Calculated properties

We ran mTASK on orthorhombic dicalcium aluminate in Immm and found that its computed minimum direct band gap is 4.950 eV. We ran DFT-HSE06 on Y2SnTe4 in Cm (at 1 GPa) and found that its average electron effective mass is 0.34 m_0. We ran DFT-r2SCAN on tetragonal Hf4ZrN4 in I4/m (-1% biaxial strain in the (001) plane) and found that its V/N is 12.8 Å³/atom. We ran DFT-HSE06 on InGa4P3Sb2 in Imm2 (+1.6% uniaxial strain along [001]) and found that its V/N is 24.7 Å³/atom. We ran DFT (LDA) on trigonal InGaS2 in P3m1 and found that its average electron effective mass is 0.16 m_0. We ran r2SCAN+SOC on hexagonal zinc polonide in P63mc and found that its V/N is 32.1 Å³/atom. In experiments on ZnPo (F-43m), the volume is 31.39 Å³/atom (diffraction). When tetragonal ScNbP2 in P4/mmm is calculated with DFT-r2SCAN, the ΔH_f is -1.18 eV atom⁻¹. We ran r2SCAN+D3(BJ) on monoclinic C2I4O2Pt2 in C2/c and found that its shortest Pt–neighbor distance in the first coordination shell is 1.845 Å and its maximum first-shell bond length around platinum is 1.845 Å. When BaSrHf2O6 in R3m is calculated with HISS, the computed bandgap energy is 6.13 eV. We ran MACE-MPA-0 (machine-learned potential) on trigonal Li2SnSTe2 in P3m1 and found that its V/N is 24.2 Å³/atom. We ran MS2 on orthorhombic Mg2MnSe3 in Imm2 (at 4 GPa) and found that its computed bandgap energy is 1.59 eV. When rhombohedral thallium antimony telluride in R-3m (at 1.5 GPa) is calculated with DFT-r2SCAN, the V/N is 32.8 Å³/atom. When TlSbTe2 (R-3m) at ambient pressure is measured, the volume is 32.93 Å³/atom (diffraction). When FeC6Si2N6 in P-3m1 is calculated with rev-vdW-DF2, the density is 1.931 g cm⁻³, the average nearest-neighbor distance ⟨d_NN⟩ is 1.309 Å, the unit cell dimension a is 7.149 Å, the cell parameter along the c axis is 5.208 Å and the average Si-site bond length (3 nearest neighbors) is 1.832 Å. We ran DFT-PBEsol on rhombohedral TlIBr6 in R-3m and found that its ΔH_f is -0.30 eV atom⁻¹. We ran DFT-PBEsol on tetragonal Mn4Co2SiGe in P-4m2 and found that its V/N is 11.0 Å³/atom. We ran DFT-HSE06 on hexagonal UPtSn in P-62m (+0.5% uniaxial strain along [1-100]) and found that its DOS within ~0.2 eV of E_F is 0.379 states/eV per atom, its spin polarization near the Fermi level is 63.16 % and its maximum local spin moment is 2.627 Bohr magnetons.